First-principles data

A two-dimensional crystal of vanadium(IV) selenide (space group P-6m2) (4L) was studied in SCAN+rVV10, where its E_vac − E_CBM equals 5.3 eV.
Within r2SCAN meta-GGA, Pd3Au2Al(010) (space group Cmmm) (18.6 Å thick layer) is found to have a mean nearest-neighbour distance of 2.661 angstrom, a slab thickness d between the centres of the outermost atoms of 16.84 angstrom and a minimum nearest-neighbour distance of 2.594 angstrom.
Ti2Rh (space group I4/mmm) was studied in optB86b-vdW (remark: doubtful: it includes the strain energy of another functional's geometry), where its formation energy equals -0.6 eV per atom.
Within HSE06+D3, a sheet of In2Ga6Se7S (space group Cm) (2 layers) is found to have a mean nearest-neighbour distance of 2.459 angstrom, a vertical height h between the lowest and highest atoms of 13.70 angstrom and a mean interlayer distance of 8.374 angstrom.
Within DD-r2SCANH, copper-site nickel (Ni_{Cu}) in Cu2CrGaO4 (space group C2/m) (1-in-8 replacement) (remark: doubtful) is found to have a calculated widest gap in the density of states around E_F of 1.782 eV. Experiment gives CuGa0.5Cr0.5O2 (alloy, rhombohedral delafossite, R-3m) a band gap of 2.86 eV (film, 10 K, UV-Vis transmittance).
Within DFT-LDA, TiCrMnAl(110) (space group F-43m) (8.4 Å thick layer) (remark: doubtful: it includes the strain energy of another functional's geometry) is found to have a surface energy per unit area of 2.6 J m-2.
A neutral Pd-on-Y antisite (18-fold site) in YPd3AuB (space group P-31m) (36-atom cell) was studied in HSE06 hybrid DFT, where its electronic DOS in a window of about ±0.4 eV centered on the Fermi energy equals 0.282 states/eV per atom.
Within optB88-vdW, a neutral vacant calcium site (Va_{Ca}) in portlandite (CaH2O2) (simulation box of 45 atoms) is found to have a total magnetization of the cell of 2 μ_B and a maximum local spin moment of 0.181 μ_B.